Formula; Space group; Functional; Remark; Result; measured
MnPd2H; I-4m2; r²SCAN; -; "maximum atomic magnetic moment μ_max 4.13 μB; net magnetization 0.00 T; abs(P(EF)) 0.0 %; ferromagnetic stabilization energy relative to the lowest competing magnetic order -115.3 meV per magnetic atom"; -
ordered Zr0.5Ti0.5Nb; Fm-3m; r²SCAN; -; "maximum atomic magnetic moment μ_max 0.70 μB; net magnetization 0.20 T; abs(P(EF)) 8 %; ferromagnetic stabilization energy relative to the lowest competing magnetic order 8.3 meV per magnetic atom"; -
inverse Heusler Fe2RuSi; -; r²SCAN; -; "maximum atomic magnetic moment μ_max 2.92 μB; net magnetization 1.27 T; abs(P(EF)) 44 %; ferromagnetic stabilization energy relative to the lowest competing magnetic order 81 meV per magnetic atom"; Fe2RuSi (Fm-3m): saturation moment per atom 1.218 μB (saturation magnetization at 5 K)
ThCoC; P42/mmc; r²SCAN; -; "maximum atomic magnetic moment μ_max 0.84 μB; net magnetization 0.00 T; abs(P(EF)) 0.0 %; ferromagnetic stabilization energy relative to the lowest competing magnetic order -14 meV per magnetic atom"; -
Hf3Co2Ru; P-3m1; r²SCAN; -; "maximum atomic magnetic moment μ_max 1.44 μB; net magnetization 0.25 T; abs(P(EF)) 65 %; ferromagnetic stabilization energy relative to the lowest competing magnetic order 56 meV per magnetic atom"; -
cerium monosilicide (CeSi); Pnma; r²SCAN; the magnetic order is undecided; "maximum atomic magnetic moment μ_max 1.05 μB; net magnetization 0.00 T; abs(P(EF)) 0.0 %; ferromagnetic stabilization energy relative to the lowest competing magnetic order -0.4 meV per magnetic atom"; saturation moment per atom 0.875 μB (orthorhombic FeB-type, single crystal)
Lu4Ir2Sb3; P-3m1; r²SCAN; the magnetic order is undecided; "maximum atomic magnetic moment μ_max 0.33 μB; net magnetization 0.04 T; abs(P(EF)) 39 %; ferromagnetic stabilization energy relative to the lowest competing magnetic order 0.0 meV per magnetic atom"; -
TiF2; Fm-3m; r²SCAN+rVV10; -; "maximum atomic magnetic moment μ_max 1.45 μB; net magnetization 0.00 T; ferromagnetic stabilization energy relative to the lowest competing magnetic order -3.9 meV per magnetic atom"; -
MnBr2; P-3m1; r²SCAN+U; -; "maximum atomic magnetic moment μ_max 4.58 μB; net magnetization 0.00 T; ferromagnetic stabilization energy relative to the lowest competing magnetic order -1 meV per magnetic atom"; ordered moment 5 μB (trigonal, for Mn, 1.35 K)
Li2GaVO4; I-4m2; r²SCAN+U; the magnetic order is undecided; "maximum atomic magnetic moment μ_max 1.53 μB; net magnetization 0.00 T"; -
chromium(II) sulfide (CrS); Pbcm; HSE; -; "maximum atomic magnetic moment μ_max 3.40 μB; net magnetization 0.00 T; ferromagnetic stabilization energy relative to the lowest competing magnetic order -31 meV per magnetic atom"; CrS (C2/c): ordered moment 3.4 μB (for Cr, 77 K)
CaFeO2; P-421m; r²SCAN; -; "maximum atomic magnetic moment μ_max 3.23 μB; net magnetization 0.00 T; ferromagnetic stabilization energy relative to the lowest competing magnetic order -102 meV per magnetic atom"; -
LaTh2NiSi; Amm2; r²SCAN; -; "maximum atomic magnetic moment μ_max 0.17 μB; net magnetization 0.00 T; abs(P(EF)) 0.0 %"; -
UNi3B2; P6/mmm; r²SCAN; the magnetic order is undecided; "maximum atomic magnetic moment μ_max 2.14 μB; net magnetization 0.53 T; abs(P(EF)) 25 %; ferromagnetic stabilization energy relative to the lowest competing magnetic order 21 meV per magnetic atom"; -
Fe7SnN2; I-42m; r²SCAN; the magnetic order is undecided; "maximum atomic magnetic moment μ_max 3.10 μB; net magnetization 0.00 T; abs(P(EF)) 0.0 %; ferromagnetic stabilization energy relative to the lowest competing magnetic order -8 meV per magnetic atom"; -
AcMgBiAs; I4/mmm; r²SCAN+rVV10; the magnetic order is undecided; "maximum atomic magnetic moment μ_max 0.12 μB; net magnetization 0.06 T; abs(P(EF)) 48 %"; -
MgNbN2; P63/mmc; r²SCAN; -; "maximum atomic magnetic moment μ_max 0.30 μB; net magnetization 0.00 T; abs(P(EF)) 0.0 %; ferromagnetic stabilization energy relative to the lowest competing magnetic order -6 meV per magnetic atom"; -
Ag2IrI6; R-3; r²SCAN+rVV10; the magnetic order is undecided; "maximum atomic magnetic moment μ_max 0.04 μB; net magnetization 0.01 T; abs(P(EF)) 9 %; ferromagnetic stabilization energy relative to the lowest competing magnetic order 0.0 meV per magnetic atom"; -
BaNiTe2; P4/nmm; r²SCAN+rVV10; -; "maximum atomic magnetic moment μ_max 0.24 μB; net magnetization 0.03 T; abs(P(EF)) 21 %; ferromagnetic stabilization energy relative to the lowest competing magnetic order 4.6 meV per magnetic atom"; -
Cs2HgMnCl6; Fm-3m; r²SCAN+U+rVV10; -; "maximum atomic magnetic moment μ_max 4.45 μB; net magnetization 0.00 T; ferromagnetic stabilization energy relative to the lowest competing magnetic order -22 meV per magnetic atom"; -
rock-salt manganese(II) oxide; -; r²SCAN; -; "maximum atomic magnetic moment μ_max 4.17 μB; net magnetization 0.00 T; ferromagnetic stabilization energy relative to the lowest competing magnetic order -116 meV per magnetic atom"; ordered moment 4.79 μB (for Mn)
Ca2AcCu3O6; P4/mmm; r²SCAN+rVV10; -; "maximum atomic magnetic moment μ_max 0.28 μB; net magnetization 0.00 T; abs(P(EF)) 0.0 %; ferromagnetic stabilization energy relative to the lowest competing magnetic order -13 meV per magnetic atom"; -
MnCoRuGe; F-43m; r²SCAN; the magnetic order is undecided; "maximum atomic magnetic moment μ_max 3.45 μB; net magnetization 0.00 T; abs(P(EF)) 0.0 %; ferromagnetic stabilization energy relative to the lowest competing magnetic order -2 meV per magnetic atom"; MnCoRuGe (alloy, Fm-3m): saturation moment per atom 1.025 μB (5 K, VSM magnetisation isotherm up to 40 kOe)
NaGaTi2O2; P-3m1; r²SCAN; -; "maximum atomic magnetic moment μ_max 0.28 μB; net magnetization 0.00 T; abs(P(EF)) 0.0 %; ferromagnetic stabilization energy relative to the lowest competing magnetic order -8 meV per magnetic atom"; -